## monoclinic ordered Ga0.75Al0.25N in Pm, #6
r²SCAN results
volume: 11.2 Å³/atom

## LiZn2GaSe4 in I-42m
r²SCAN+rVV10 results
volume: 22.6 Å³/atom

## monoclinic Cu2ZnSiSe2S2 in C2, #5
r²SCAN results
volume: 19.5 Å³/atom

## LuWO4 in P2/c
r²SCAN+rVV10 results
volume: 11.6 Å³/atom

## tetragonal YZnSn2 in P4/nmm, #129
r²SCAN results
volume: 23.2 Å³/atom

## quadruple perovskite LaCu3Fe4O12
r²SCAN results
volume: 9.9 Å³/atom
measured: volume 10.25 Å³/atom (300 K, diffraction)

## trigonal Ge2Te3 in P-31m, #162
r²SCAN results
volume: 30.8 Å³/atom

## Gd2Hf2O7 in Fd-3m
r²SCAN results
volume: 13.3 Å³/atom

## tetragonal Ag2CdGeTe4 in I-4, #82
r²SCAN+rVV10 results
volume: 31.7 Å³/atom

## trigonal In18Mo2ReO36 in P-3, #147
r²SCAN results
volume: 12.3 Å³/atom

## hexagonal LaHg2 in P6/mmm, #191
r²SCAN+D4 results
volume: 26.1 Å³/atom
measured: volume 25.83 Å³/atom (diffraction)

## ilmenite-type CuVO3 in R-3, #148
r²SCAN+U results
volume: 10.1 Å³/atom

## trigonal Nd2Hg7 in P-3m1, #164
r²SCAN results
volume: 24.5 Å³/atom

## Ca3Ti8SnF40 in Cm
PBE0 results
volume: 16.1 Å³/atom

## LuZnGaO4 in C2/m
r²SCAN results
volume: 11.9 Å³/atom

## cubic Pt8Ga7Sn9 in F-43m, #216, NM calculation
r²SCAN results
volume: 20.3 Å³/atom